Calculated properties

r2SCAN meta-GGA run on trirutile zinc tantalate finished: volume = 11.5 Å³/atom; vs measured: ZnTa2O6 (Pbcn): volume = 11.32 Å³/atom (diffraction)
r²SCAN+D3(BJ)-ATM run on monoclinic Rb3Sc3Te4Se2 (space group C2/m, monoclinic) finished: volume = 31.5 Å³/atom
MACE-MPA-0 (machine-learned potential) run on Ca2RhAgN (space group P4/mmm) finished: volume = 19.2 Å³/atom
vdW-DF2 run on cubic Rb2NaCaF6 (space group Fm-3m, cubic), external pressure of 6 GPa finished: volume = 16.1 Å³/atom
MS0 run on cubic RaSrMgMoO6 (space group F-43m, cubic) finished: volume = 13.2 Å³/atom
HSE06 hybrid DFT run on chalcopyrite InGaAs2 finished: volume = 25.6 Å³/atom
GGA-PBEsol run on Al3NAs2 (space group I-4m2), +0.75% uniaxial strain along [110] finished: volume = 17.7 Å³/atom
r2SCAN meta-GGA run on monoclinic K5AuBr4 (space group C2/m, monoclinic) finished: volume = 36.3 Å³/atom
GGA-PBEsol run on tetragonal ZrTaMo2Ge2 (space group P4mm, tetragonal) finished: volume = 16.5 Å³/atom
rigid-ion Morse (force field) run on orthorhombic zinc orthogermanate (space group Imma, orthorhombic) finished: volume = 10.2 Å³/atom; vs measured: Zn2GeO4 (R-3): volume = 13.41 Å³/atom (diffraction)
PET-OMat-S (machine-learned potential) run on monoclinic BaCaAgAuBi2 (space group C2/m, monoclinic) finished: volume = 30.4 Å³/atom
r²SCAN+rVV10 run on rhombohedral Cd2Hg2ZnS5 (space group R3m, rhombohedral) finished: volume = 24.1 Å³/atom
r2SCAN meta-GGA run on hexagonal Nb2RuN (space group P-6m2, hexagonal) finished: volume = 13.5 Å³/atom
optB86b-vdW run on CsAcSe2 (space group P63/mmc) finished: volume = 37.8 Å³/atom
PET-OMAD-S+D3(BJ) (machine-learned potential) run on Cu4ZrS4 (space group I-42m) finished: volume = 17.1 Å³/atom
PET-OMAD-S (machine-learned potential) run on Mg3Zr2TiN6 (space group C2/m) finished: volume = 10.8 Å³/atom
SevenNet-l3i5 (machine-learned potential) run on rhombohedral NaLuSb2O6 (space group R3, rhombohedral) finished: volume = 14.5 Å³/atom
PET-OMat-S (machine-learned potential) run on monoclinic AgCuGa (space group Cc, monoclinic) finished: volume = 15.2 Å³/atom
MACE-MPA-0 (machine-learned potential) run on hexagonal TiPdSi (space group P-62m, hexagonal) finished: volume = 14.9 Å³/atom
r2SCAN meta-GGA run on rhombohedral Sc2InBN4 (space group R3m, rhombohedral) finished: volume = 10.2 Å³/atom
MS-PBEl run on CsRbHfBr4I2 (space group Cm) finished: volume = 45.0 Å³/atom
r2SCAN meta-GGA run on RbLiCdSe2 (space group I-4m2) finished: volume = 27.2 Å³/atom
vdW-DF3-opt2 run on cubic Ag4ICl3 (space group Pm-3m, cubic) finished: volume = 22.9 Å³/atom
r²SCAN+D3(BJ)-ATM run on defect stannite zinc selenogallate (space group I-42m, tetragonal) finished: volume = 23.7 Å³/atom